crystal  symmetry  system  functional  heat of formation [eV atom⁻¹]  expt.
TiTeSe  P3m1, no. 156  -  r2SCAN+rVV10  -1.1  -
SrMnSbF  P4/nmm  -  r2SCAN+rVV10  -2.1  -
arsenic nitride (AsN)  P2_13, no. 198  -  r2SCAN+rVV10  0.3  -
InGaSiTeSe  P3m1  -  r2SCAN  -0.4  -
Sc3N2  R-3m, no. 166  -  r2SCAN  -1.7  -
ThGe3  Pm-3m, no. 221  -  r2SCAN  -0.4  -
Dy2Cd7  P-3m1  -  r2SCAN  -0.2  -
Bi3Ba2KO9  P-3m1, no. 164  -  r2SCAN  -1.8  -
Ta8Rh7GaSr16O48  I4/m, no. 87  -  r2SCANh  -2.8  -
Hf3Sc2N4  P-3m1, no. 164  -  r2SCAN  -1.9  -
Ti2HfO6  Pbcn, no. 60  -  r2SCAN+rVV10  -3.5  -
magnesia (MgO)  Fm-3m, no. 225  -  r2SCAN+U+rVV10  -3.1  formation enthalpy -601.7 kJ/mol, or -3.1181 eV/atom (periclase, 298 K, coarse crystals)
Ti9Hf18C27O  C2/m, no. 12  spin polarization neglected  r2SCAN  -1.0  -
RhCoCa3O6  R-3c, no. 167  -  r2SCAN  -2.3  -
W7RhS16  Amm2, no. 38  -  rev-vdW-DF2  -0.8  -
scandium borate (ScBO3)  C2/c, no. 15  -  r2SCAN  -3.2  -
TiPdTe2  P2_1/c, no. 14  -  r2SCAN+rVV10  -0.7  -
Nb4SiTe4  Pbam  -  r2SCAN  -0.7  -
Zn3CuSr3  C2/m, no. 12  -  r2SCAN  -0.2  -
mercury indium sulfide (HgIn2S4)  Fd-3m, no. 227  -  r2SCAN+rVV10  -0.7  -
Mg6SrSi2  P4/mmm, no. 123  -  r2SCAN  -0.2  -
monoclinic copper germanium sulfide  -  -  r2SCAN  -0.4  formation enthalpy -213.7 kJ/mol (298 K, EMF with Cu4RbCl3I2 solid electrolyte)
Cu16Cd8Sn7ReTe16S16  Fmm2  -  r2SCAN+rVV10  -0.3  -
Cu3NiO6  P2/m  -  r2SCAN  -0.7  -